Computed values

Crystal & Symmetry & Case & Theory & Remark & Result & experiment \\
\hline
RuCo5Cu2 & P-6m2, hexagonal & sheared by +3.38% between the [11-20] and [0001] axes & v2-sregTM & - & density of states within about 0.2 eV of the Fermi level 0.910 states/eV per atom; spin polarisation near the Fermi level -47.18 %; largest spin moment on one atom 1.708 μB & - \\
thoreaulite (Ta2SnO6) & - & external pressure of 5 GPa & hybrid DFT (HSE06) & doubtful & mean electron mass 1.50 electron masses & - \\
Cu4In2Al2S6TeSe & P1, triclinic & external pressure of 1.5 GPa & r2SCAN0 & - & calculated band gap 2.85 eV & - \\
AgSbS16F6 & C2/c, monoclinic & - & r2SCAN+D3(BJ) & - & lattice constant a 17.30 Å; lattice constant b 7.819 Å; lattice constant c 15.53 Å; density 2.770 g/cm³; mean distance to the nearest neighbour 2.033 Å; β of the conventional cell 102.2 ° & a = 17.535, b = 7.846, c = 15.675 Å (single crystal, single-crystal X-ray diffraction, on the paper's own axes) \\
Ta5NbMo6 & Immm, orthorhombic & -3% (100) biaxial strain & DFT-PBEsol & - & volume 15.9 Å³ per atom & - \\
TaTi5C4 & P3m1, trigonal & - & DFT-PBEsol & - & volume 12.1 Å³ per atom & - \\
MgGa2HfN4 & P2/m & - & hybrid DFT (HSE06) & - & calculated smallest direct gap 2.739 eV; hole mass (harmonic mean over directions) 0.653 m_e; median energy of the optical transitions 7.829 eV & - \\
2H-NbSe2 & P63/mmc & - & vdW-DF3-opt2 & doubtful: a label or description may not fit the structure that was computed & energy of formation -0.87 eV per atom & - \\